Simulation summary

PBE+D3 predicts that Zn<sub>2</sub>SSe (space group #115) has a total energy with respect to the P3m1 structure of -7.20 meV atom⁻¹. rev-vdW-DF2 predicts that MnBi<sub>2</sub>S<sub>4</sub> (space group #166) has a formation energy from the elements of -0.5 eV/atom. revPBE gives NiAs (space group Fm-3m) a calculated band gap E<sub>g</sub> of 0.0 eV. Experimentally, NiAs (niccolite, P63/mmc) has a band gap of 0 eV (metallic, no gap). PET-OMAD-S (machine-learned potential) predicts that B11 ZrAg (space group P4/nmm) (-1.5% biaxial strain in the (100) plane) has an average volume per atom of 19 Å³/atom. As measured, unstrained ZrAg (P4/nmm) has a volume of 19.85 Å³/atom (diffraction). PET-OMat-S+D3(BJ) (machine-learned potential) gives In<sub>2</sub>Ga<sub>2</sub>AlP<sub>5</sub> (space group #21) a B<sub>0</sub> of 75 GPa. PBE+D3(BJ) predicts that Al2TeSe (space group R3m) (remark: without LO-TO splitting) has a highest optical phonon frequency at Γ of 447 cm⁻¹. PET-OMAD-S (machine-learned potential) predicts that SnSi<sub>3</sub>O<sub>8</sub> (space group #143) has an average volume per atom of 18 Å³/atom. GGA-PBEsol predicts that HfMoCN (space group #6) has a density of states within about 0.4 eV of the Fermi energy of 0.350 states/eV per atom. PBE+rVV10L predicts that Ba<sub>2</sub>SrZrTi<sub>2</sub>O<sub>9</sub> (space group #65) (remark: doubtful) has a m<sub>h</sub>* (harmonic average over directions) of 1.267 m₀. r²SCAN predicts that TiCu (space group #187) has an electronic density of states at the Fermi level N(E<sub>F</sub>) of 1.024 states/eV per atom and an average v<sub>F</sub> of 3.136 10⁵ m/s. vdW-DF2 gives CdZrO3 (space group R3c) a m<sub>e</sub>* of 0.42 m₀. GGA-PBE gives monoclinic Ge4STeSe2 (space group Pm, no. 6) (ε_biax = -0.5% in the (001) plane) (remark: doubtful) a m<sub>e</sub>* of 0.24 m₀.